Calculated properties

Calculations on CoAl3 in P4/mmm with PET-OMat-S (machine-learned potential) (remark: without LO-TO splitting) yield a highest phonon wavenumber at q = 0 (without LO–TO splitting) of 296 1/cm. Calculations on Heusler AuAgZn2 with GGA-PBEsol (remark: without LO-TO splitting) yield a highest phonon wavenumber at q = 0 (without LO–TO splitting) of 156 1/cm. With PET-MAD-S 1.6 (machine-learned potential), we obtain for trigonal AgCuAl2 in P3m1, No. 156 (remark: without LO-TO splitting) a highest phonon wavenumber at q = 0 (without LO–TO splitting) of 340 1/cm. With PET-OMAD-S (machine-learned potential), we obtain for ilmenite-type ZnTiO3 in R-3 (remark: without LO-TO splitting) a highest phonon wavenumber at q = 0 (without LO–TO splitting) of 681 1/cm. With EAM (force field), we obtain for D03 Cu3Al (+1.6% (001) biaxial strain) (remark: without LO-TO splitting) a highest phonon wavenumber at q = 0 (without LO–TO splitting) of 370 1/cm. With GGA-PBE, we obtain for cubic palladium silicide in Fm-3m, No. 225 (remark: without LO-TO splitting) a highest phonon wavenumber at q = 0 (without LO–TO splitting) of 310 1/cm. With GGA-PBEsol, we obtain for IrO2 in P42/mnm (remark: without LO-TO splitting) a highest phonon wavenumber at q = 0 (without LO–TO splitting) of 758 1/cm. As measured, IrO2 (P42/mnm) has a highest zone-centre phonon of 752 cm⁻¹ (rutile, A1g, highest of Raman-active modes only, Raman scattering). With SevenNet-l3i5 (machine-learned potential), we obtain for trigonal Zr2TaC2N in P-3m1, No. 164 (remark: without LO-TO splitting) a highest phonon wavenumber at q = 0 (without LO–TO splitting) of 581 1/cm. With PET-OMAD-S (machine-learned potential), we obtain for cubic LiRhIn2 in Fm-3m, No. 225 (remark: without LO-TO splitting) a highest phonon wavenumber at q = 0 (without LO–TO splitting) of 335 1/cm. Calculations on antifluorite potassium sulfide (under uniaxial strain of +3% in the [111] direction) with GGA-PBEsol (remark: without LO-TO splitting) yield a highest phonon wavenumber at q = 0 (without LO–TO splitting) of 168 1/cm. With EAM (force field), we obtain for trigonal TaMo2 in P-3m1, No. 164 (remark: without LO-TO splitting) a highest phonon wavenumber at q = 0 (without LO–TO splitting) of 234 1/cm. Calculations on rock-salt LaSe in Fm-3m with GGA-PBE (remark: without LO-TO splitting) yield a highest phonon wavenumber at q = 0 (without LO–TO splitting) of 175 1/cm. Calculations on rock-salt TlCl in Fm-3m with PET-OMAD-S (machine-learned potential) (remark: without LO-TO splitting) yield a highest phonon wavenumber at q = 0 (without LO–TO splitting) of 79 1/cm. Experimentally, TlCl (Pm-3m) has a zone-centre TO phonon of 63 cm⁻¹ (infrared reflectivity oscillator fit). Calculations on trigonal PdAuInSb in P3m1, No. 156 with r²SCAN (remark: without LO-TO splitting) yield a highest phonon wavenumber at q = 0 (without LO–TO splitting) of 175 1/cm. With GGA-PBEsol, we obtain for rock-salt sodium chloride (under an applied pressure of 2 GPa) (remark: without LO-TO splitting) a highest phonon wavenumber at q = 0 (without LO–TO splitting) of 199 1/cm. In the lab, NaCl (Fm-3m) shows a highest zone-centre phonon of 164 cm⁻¹ (film, far-infrared transmission). Calculations on cubic NbRh3 in Pm-3m, No. 221 with PET-OMAD-S (machine-learned potential) (remark: without LO-TO splitting) yield a highest phonon wavenumber at q = 0 (without LO–TO splitting) of 214 1/cm. Calculations on trigonal magnesium germanium nitride in P3m1, No. 156 (+1.6% (0001) biaxial strain) with GGA-PBEsol (remark: without LO-TO splitting) yield a highest phonon wavenumber at q = 0 (without LO–TO splitting) of 801 1/cm. With GGA-PBEsol, we obtain for vacancy-ordered double perovskite cesium hexachloroplumbate(IV) (remark: without LO-TO splitting) a highest phonon wavenumber at q = 0 (without LO–TO splitting) of 262 1/cm. Calculations on defect chalcopyrite HgAl2Se4 with PET-OMAD-S (machine-learned potential) (remark: without LO-TO splitting) yield a highest phonon wavenumber at q = 0 (without LO–TO splitting) of 370 1/cm. Calculations on ZB gallium arsenide (under uniaxial strain of +1.2% in the [110] direction) with DFT-LDA (remark: without LO-TO splitting) yield a highest phonon wavenumber at q = 0 (without LO–TO splitting) of 272 1/cm. In experiments on unstrained GaAs (F-43m), the highest zone-centre phonon is 268.2 cm⁻¹ (far-infrared ellipsometry). With GGA-PBE, we obtain for tetragonal HfZrN2 in P4/mmm, No. 123 (remark: without LO-TO splitting) a highest phonon wavenumber at q = 0 (without LO–TO splitting) of 503 1/cm. With GGA-PBEsol, we obtain for hcp cadmium in P6_3/mmc, No. 194 (applied [0001]–[11-20] shear of +3%) (remark: without LO-TO splitting) a highest phonon wavenumber at q = 0 (without LO–TO splitting) of 104 1/cm. With GGA-PBEsol, we obtain for tetragonal NbSiC2 in P-4m2, No. 115 (remark: without LO-TO splitting) a highest phonon wavenumber at q = 0 (without LO–TO splitting) of 701 1/cm. Calculations on hexagonal Na3P in P63/mmc (+2% biaxial strain in the (0001) plane) with r²SCAN (remark: without LO-TO splitting) yield a highest phonon wavenumber at q = 0 (without LO–TO splitting) of 231 1/cm.